Calculations on wurtzite InSb (+0.75% [1-100] uniaxial strain) with DFT-PBEsol yield a volume of 34.8 Å³ per atom. When unstrained InSb (F-43m) is measured, the volume is 34.12 Å³/atom (diffraction).

With DFT-r2SCAN, we obtain for AgCu2Sn (Pmm2) a density of states within about 0.2 eV of the Fermi level of 0.266 states/eV per atom.

Calculations on trigonal TaWMoAs₃ (P3m1, #156) with DFT-PBEsol yield a density of states within about 0.2 eV of the Fermi level of 0.508 states/eV per atom, a Drude plasma energy (mean over directions) of 4.256 eV, a Drude plasma energy (in the basal plane) of 3.910 eV, a Drude plasma energy (along c) of 4.875 eV, a resistivity times mean free path, ρλ (mean over directions) of 13.26 10⁻¹⁶ Ω m² and a resistivity times mean free path, ρλ (in the basal plane) of 14.71 10⁻¹⁶ Ω m².

Calculations on rhombohedral CuZnO₂ (R3m, #160) with MACE-MPA-0 (machine-learned potential) yield an elastic constant C44 of 15.53 GPa, a Poisson's ratio (Hill average) of 0.415, a longitudinal speed of sound in a polycrystal of 5.321 km/s, a transverse speed of sound in a polycrystal of 2.029 km/s and an elastic Debye temperature of 298.7 K.

Calculations on CdZnTe2 (R3m) with bond-order (force field) yield a lowest optical phonon at the zone centre (negative if imaginary) of 62.13 cm⁻¹.

With DFT-PBEsol, we obtain for tetragonal ordered AlP₀.₅As₀.₅ (P-4m2, #115) (-1% [110] uniaxial strain) a mean transverse strain of 0.345 %.

Calculations on La3YO6 (R-3) (-2% biaxial strain in the (0001) plane) with HSE06@PBE yield a calculated band gap of 5.54 eV.

Calculations on trigonal LaIBr (P-3m1, #164) (P-3m1 chemical order, 25% hetero-pairs) with PBE+D3(BJ) yield a formation energy of -1.83 eV per atom.

With DFT-PBEsol, we obtain for hexagonal Li₆CoSn₂ (P-62m, #189) a spin polarisation near the Fermi level of -60.14 % and a largest spin moment on one atom of 1.392 μB.

Calculations on CaCl2-type PtO₂ (biaxial ε∥ = +1.2%, (001) plane) with DFT-r2SCAN (remark: without LO-TO splitting) yield a highest zone-center phonon frequency of 690 cm⁻¹. Experiment gives unstrained PtO2 (α, P-3m1) a highest zone-centre phonon of 560 cm⁻¹ (Eg, highest of Raman-active modes only, Raman scattering).

Calculations on HgZn7S6Te2 (P3m1) with optB88-vdW yield a formation energy of -0.70 eV per atom.

Calculations on SnGe3S2Se2 (Pm) (-2.4% uniaxial strain along [010]) with PBEsol0 yield a calculated smallest direct gap of 2.312 eV.

Calculations on trigonal W₃MoS₂Se₆ (P3m1, #156) (-3% [1-100] uniaxial strain, lateral dimensions fixed) with GFN1-xTB (tight binding) yield a calculated smallest direct gap of 1.124 eV.

Calculations on trigonal GaSc₅N₆ (P-3m1, #164) with DFT (LDA) yield a density of 4.962 g/cm³, a mean distance to the nearest neighbour of 2.188 Å, a lattice constant a of 3.114 Å, a lattice constant c of 15.09 Å and a mean distance from the Ga site to its 6 nearest neighbours of 2.141 Å.

Calculations on cubic TaNiSi (F-43m, #216) with DFT-PBEsol yield a lattice constant a of 5.611 Å, a density of 10.07 g/cm³ and a mean distance to the nearest neighbour of 2.430 Å.

With DFT-r2SCAN, we obtain for CuGaO2 (Pna21) a volume of 11.8 Å³ per atom. When it is measured, the volume is 11.90 Å³/atom (293 K, diffraction).